| Formula | Space group | Case | observed | Theory | Remark | Result |
|---|---|---|---|---|---|---|
| GaMg2Pt2 | Immm | - | - | r2SCAN meta-GGA | - | lattice parameter a 4.068 Å; unit-cell parameter b 5.514 Å; lattice constant c 7.695 Å; ρ_calc 9.784 g/cm³; mean nearest-neighbour (NN) spacing 2.600 Å |
| CaInSi2Zn | I-4m2 | - | - | HISS | without LO-TO splitting | highest phonon wavenumber at q = 0 (without LO–TO splitting) 454 cm-1 |
| rutile-type tantalum dioxide | - | (110)-plane biaxial strain: -3.6%, cell clamped out of plane | TaO2 (P42/mnm): band gap = 0.3 eV (film, spectroscopic ellipsometry) | r²SCAN-L | - | calculated band gap 0.00 eV |
| BeSiSb2 | Amm2 | - | - | SevenNet-l3i5 (machine-learned potential) | - | bulk elastic modulus 61 GPa |
| AgCoCu2 | Pmm2 | - | - | DFT (PBEsol) | - | magnetic moment 0.41 μB/atom |
| Ag2CuLi3 | Amm2 | - | - | r2SCAN meta-GGA | - | lattice parameter a 4.455 Å; unit-cell parameter b 2.822 Å; lattice constant c 14.50 Å; ρ_calc 5.468 g/cm³; mean nearest-neighbour (NN) spacing 2.700 Å; minimum first-shell distance around Ag 2.688 Å |
| Al4B2P5Sb | P3m1 | - | - | DFT (PBEsol) | - | atomic volume 18.4 Å3/atom |
| InTi5 | Cmmm | - | - | r2SCAN meta-GGA | - | atomic volume 17.8 Å3/atom |
| Au3Cu2La2 | C2/m | at a pressure of 3 GPa | - | WC | - | average DOS within approximately ±0.2 eV of the Fermi level 0.593 states/eV per atom |
| CaS3Sn2 | I4/mmm | - | - | PET-OMAD-S (machine-learned potential) | - | atomic volume 23.4 Å3/atom |
| C3H5N9 | P-1 | -1% biaxial strain in the (001) plane | - | HISS | - | calculated direct band gap 5.353 eV; m_h* (harmonic average over directions) 4.985 m_0 |
| Al2RhRu2Ta | P4mm | - | - | DFT-LDA | doubtful: it includes the strain energy of another functional's geometry | ΔE_f -0.67 eV atom⁻¹ |
| Cd4S3Sn2Te3 | P3m1 | - | - | PET-OMAD-S (machine-learned potential) | - | elastic stiffness coefficient c44 30.97 GPa; Poisson's ratio from the Hill-averaged bulk and shear moduli 0.309; longitudinal wave speed c_L in a polycrystal 3.761 km/s; transverse sound velocity v_t of the polycrystalline aggregate 1.978 km/s; θ_D from elastic constants 227.4 K |
| In2S2ScSi | C2/c | at a pressure of 2 GPa | - | DFT (PBEsol) | - | atomic volume 20.6 Å3/atom |
| CsUTiTe5 | Pmma | +2.4% biaxial strain in the (001) plane | - | DFT (PBEsol) | - | average DOS within approximately ±0.4 eV of the Fermi level 0.928 states/eV per atom; spin polarization near the Fermi level 62.50 %; maximum site-projected spin moment 1.761 μ_B; half-trace of the in-plane stress tensor (compression negative) 1.358 GPa |
| AuBaPbZn2 | I4mm | - | - | MACE-MPA-0 (machine-learned potential) | - | lowest ω_opt(Γ) (< 0 if imaginary) 18.93 cm-1 |